DFT results

cubic Pd15Te4 (palladium telluride) [P213, No. 198] by DFT (r2SCAN) => average volume per atom 16.6 Å³ per atom
triclinic (H3O)2(N2O5)(NO3)2 [P-1, No. 2] by r²SCAN+rVV10 => mass per unit volume 1.83 g/cm³, decomposition energy ΔE_d (compound minus competing phases) 25 meV per atom, cohesive energy of the solid 3.62 eV atom⁻¹
monoclinic TlV8Se14S2 [P2/m, No. 10], (101) surface by DFT (r2SCAN) => surface energy γ 0.13 J m⁻²
NaTaNb12O33 [Amm2] by DFT (r2SCAN) => average volume per atom 14.8 Å³ per atom
orthorhombic V4O9 (vanadium oxide) [Pbcn, No. 60] by r²SCAN+U => compression modulus 37 GPa
Mg3SiSe [R-3m] by r²SCAN+rVV10 => total magnetic moment per atom 0.00 Bohr magnetons per atom
tetragonal ZrNi4Ge2 (zirconium nickel germanide) [P42/mnm, No. 136] by DFT-LDA => shear modulus μ 80 GPa, Young modulus 213 GPa
orthorhombic BiTaO4 by DFT (r2SCAN) => compression modulus 105 GPa
orthorhombic NdBe2BN3H [Ama2, No. 40] by DFT (r2SCAN) => mass per unit volume 4.62 g/cm³
rhombohedral ScSbO3 [R-3, No. 148] by DFT (r2SCAN) => total magnetic moment per atom 0.00 Bohr magnetons per atom
wurtzite BeS by DFT (r2SCAN) => average volume per atom 14.5 Å³ per atom
Sr2LaCuNi2Te2O12 [P21] by r²SCAN+U => shear modulus μ 56 GPa, Young modulus 143 GPa
hcp Ni [P63/mmc] by OFR2 => largest local moment 0.69 μ_B, J_s 0.72 T, absolute DOS spin polarization at E_F 84 %, energy gain of the FM state over the most stable alternative spin configuration 36 meV per magnetic atom; vs measured: Ni (Fm-3m): ordered moment = 0.62 μB (for Ni, neutron scattering), saturation magnetisation = 0.609 T (300 K)
orthorhombic CaTiO3 [Pnma, No. 62] by hybrid DFT (HSE06) => total magnetic moment per atom 0.00 Bohr magnetons per atom
rhombohedral CaMo2F14 (calcium molybdenum fluoride) [R-3, No. 148] by r²SCAN+U+rVV10 => average volume per atom 13.7 Å³ per atom
TiV2Tc2Co [P-3m1] by DFT (r2SCAN) => compression modulus 228 GPa
hexagonal MoP by DFT (r2SCAN) => shear modulus μ 146 GPa, Young modulus 363 GPa
ZnSnF4 [C2/c] by DFT (PBEsol) => theoretical smallest direct gap 2.87 eV
α-W2C [P-3m1, No. 164], (01-11) surface by DFT (r2SCAN) => WF 4.55 eV; vs measured: W2C (phase not stated): work function = 3.8 eV
rhombohedral HgPd2Te6 (mercury palladium telluride) [R-3, No. 148] by r²SCAN+rVV10 => E_exfol 41.9 meV/Å², exfoliation energy excluding the vdW contribution 24.6 meV/Å²
orthorhombic Na2AgSb (sodium silver antimonide) [Cmcm, No. 63] by DFT (r2SCAN) => average volume per atom 26.2 Å³ per atom; vs measured: volume = 26.50 Å³/atom (diffraction)
tetragonal NaBa3SrSiS4 [I-4, No. 82] by DFT (r2SCAN) => theoretical band gap 1.69 eV
rhombohedral Sr3Lu(BO3)3 [R-3, No. 148] by hybrid DFT (HSE06) => theoretical smallest direct gap 6.38 eV, mass per unit volume 4.93 g/cm³, decomposition energy ΔE_d (compound minus competing phases) -2 meV per atom
rhombohedral Hf8C5 (hafnium carbide) [R-3m, No. 166], (01-15) surface by DFT (r2SCAN) => surface energy γ 2.50 J m⁻²